Simulation summary

r²SCAN gives rhombohedral ordered Cd<sub>0.75</sub>Hg<sub>0.25</sub>S<sub>0.75</sub>Se<sub>0.25</sub> (R3m) a volume of 26.4 Å³ per atom.
PET-MAD-S 1.6 (machine-learned potential) gives orthorhombic AsBa<sub>2</sub>CaNa<sub>3</sub>P<sub>2</sub> (Amm2) a volume of 27.0 Å³ per atom.
r2SCAN+SOC predicts that rhombohedral CuPd<sub>2</sub>Sn<sub>4</sub> (R-3m) (at 4 GPa) has a volume of 20.0 Å³ per atom.
GGA-PBEsol gives tetragonal BaCuFeO<sub>5</sub>Y (P4mm) (uniaxially strained by +2% along [001]) (remark: not the ground state) a volume of 12.5 Å³ per atom.
GGA-PBEsol predicts that triclinic BrLuMoO<sub>4</sub> (P-1) has a volume of 17.0 Å³ per atom.
BLYP predicts that tetragonal MgNb<sub>2</sub>Si<sub>2</sub> (P4/mbm) has a volume of 16.8 Å³ per atom.
r2SCAN+SOC gives V2GaC (P63/mmc) (+1.5% biaxial strain in the (0001) plane) a volume of 12.0 Å³ per atom.
LAK predicts that ilmenite-type LiNbO<sub>3</sub> has a volume of 11.5 Å³ per atom. In the lab, LiNbO3 (R-3) shows a volume of 11.26 Å³/atom (diffraction).
r²SCAN predicts that RuGe2 (C2/m) has a volume of 15.6 Å³ per atom.
N12 gives Rh5Sn3 (Cmmm) a volume of 15.9 Å³ per atom.
HSE predicts that tetragonal BHf<sub>5</sub>N<sub>4</sub> (I4/m) (at 3 GPa) has a volume of 11.9 Å³ per atom.
WC predicts that orthorhombic ordered ReSTe<sub>0.5</sub>Se<sub>0.5</sub> (Imm2) has a volume of 19.9 Å³ per atom.
LDA gives ScZr3N4 (Cmmm) a volume of 11.4 Å³ per atom.
SevenNet-l3i5 (machine-learned potential) gives TaAuAl (P63/mmc) a volume of 16.8 Å³ per atom.
r²SCAN predicts that BiP3 (R3) has a volume of 24.4 Å³ per atom.
HSE predicts that hexagonal CN<sub>4</sub>Nb<sub>4</sub>Ti (P-6m2) has a volume of 10.6 Å³ per atom.